Simulation summary

Formula; Symmetry; Case; Functional; Remark; Result; experimental value
Al1 In1 Ir2 Mg2 Ti2; P-4m2; -1% (001) biaxial strain; MVS; -; calculated smallest direct gap 1.287 eV; -
Al1 As3 Ga3 P1; Pmm2; -; TASK; -; calculated smallest direct gap 2.045 eV; -
H1 Ir1 S2; Pmn21; -; r²SCAN+rVV10; -; calculated smallest direct gap 0.880 eV; -
Na3NbSe2Te2; Fmm2; -; HSE06; -; "calculated smallest direct gap 1.443 eV; hole mass (harmonic mean over directions) 0.485 m_e"; -
Ag1 In1 S1 Te1; I212121; uniaxially strained by -1% along [100]; mBJ; -; calculated smallest direct gap 1.203 eV; -
Al1 As4 In4 P1; Imm2; -; HSE06; -; calculated smallest direct gap 0.883 eV; -
N; C2/m; at 2 gigapascals; PBEsol+D3(BJ); -; calculated smallest direct gap 7.144 eV; N2 (Pa-3): optical gap 8.5 eV (film, 6 K, VUV absorption)
As2 Ga2 In1 P1; P3m1; -; PBEsol+D3; doubtful: the gap is so narrow that the bands may be crossed or inverted; calculated smallest direct gap 0.113 eV; -
tetragonal YNbO4; I41/a; at 8 GPa; HSE06; -; calculated smallest direct gap 5.784 eV; YNbO4 (C2/c) at ambient pressure: optical gap 4.4 eV (luminescence excitation spectrum)
Pb4 Se2 Sn1 Te3; R3m; -; HSE06; -; calculated smallest direct gap 0.736 eV; -
Sr5Bi2OS; P4/mmm; -; DSH; -; calculated smallest direct gap 1.521 eV; -
Al5 Ga1 N1 P5; P3m1; -; MS1; -; calculated smallest direct gap 1.046 eV; -
beta-HgS; F-43m; -; MGGAC; -; calculated smallest direct gap 0.465 eV; HgS (F-43m): optical gap 0.54 eV (film, absorption edge from transmission and reflection)
Ga3B3As4Sb2; P3m1; -; HSEsol; -; calculated smallest direct gap 0.555 eV; -
Hf4ZrS10; C2/m; +3% shear strain between [010] and [001]; GW (G₀W₀@PBEsol); -; calculated smallest direct gap 1.829 eV; -
ZrSeTe; I212121; +1% uniaxial strain along [010]; HSE06; -; "calculated smallest direct gap 2.152 eV; median energy of the optical transitions 4.677 eV; energy relative to the unstrained cell 0.116 meV/atom; uniaxial stress, positive in tension 0.121 GPa"; -
Ag2 Bi1 O4 Sb1; C2; using the K2BiSbO4 cell parameters; evGW0@PBEsol; -; calculated smallest direct gap 2.324 eV; -
Li2MgBr4 (lithium magnesium bromide); Cmmm; uniaxially strained by +1.6% along [010]; HSE06; -; "calculated smallest direct gap 5.825 eV; energy relative to the unstrained cell 0.467 meV/atom; uniaxial stress, positive in tension 0.394 GPa"; -
Al4 C4 Si1; P63mc; uniaxially strained by +1% along [0001]; r²SCANh; -; calculated smallest direct gap 2.761 eV; unstrained Al4 C4 Si1 (hexagonal wurtzite-type Al4 C4 Si1, P63mc): smallest direct gap 3.2 eV (phase modulated spectroscopic ellipsometry)
CH5NSe2; Pc; at 4 gigapascals; HISS; -; calculated smallest direct gap 1.916 eV; -
Ag2 Mg1 O4 Si1; I-4; using the Ag2CdSiO4 cell parameters; r2SCAN; -; calculated smallest direct gap 1.691 eV; -
MgCu2TiSe4 (magnesium copper titanium selenide); I-4; -; TASK; -; calculated smallest direct gap 1.438 eV; -
MgSbS2I; C2/m; on the lattice of MgSbSe2I; HSE06; -; calculated smallest direct gap 1.821 eV; -
Bi1 Cd2 P3 Pb1 Sn1; P1; -; HSE06; -; calculated smallest direct gap 0.193 eV; -
C10H16N2O2; P-1; -; evGW@r²SCAN; -; calculated smallest direct gap 6.168 eV; -
CH7Ga3O; P-1; -1.2% biaxial strain in the (010) plane; r²SCAN0; -; calculated smallest direct gap 4.694 eV; -
CsPbI3 (cesium lead iodide); Cmcm; -; HSE06; -; calculated smallest direct gap 3.180 eV; -
BaNiCl6 (barium nickel chloride); R-3m; -; HSE06; -; calculated smallest direct gap 1.139 eV; -
Ga3Al5P7As; R3m; +1.5% biaxial strain in the (0001) plane; HSE06; -; "calculated smallest direct gap 2.386 eV; energy relative to the unstrained cell 5.099 meV/atom; mean in-plane stress, positive in tension 2.784 GPa"; -
Ag3 F7 Ge1; R3m; uniaxially strained by +3% along [11-20], zero transverse strain; BLYP+D3(BJ); -; calculated smallest direct gap 0.830 eV; -
TiPd2O6 (titanium palladium oxide); P-31m; using the ZrPd2O6 cell parameters; HSE06; -; "calculated smallest direct gap 2.192 eV; shear modulus (Hill average) 97.42 GPa; Young's modulus (Hill average) 242.7 GPa; elastic constant C11 325.4 GPa; elastic constant C12 96.22 GPa; elastic constant C13 100.6 GPa"; -
C8H20Cu2I2N4S4; P-1; +1.5% biaxial strain in (010), no Poisson relaxation; rVV10; doubtful: the cell isn't fully relaxed; calculated smallest direct gap 1.953 eV; -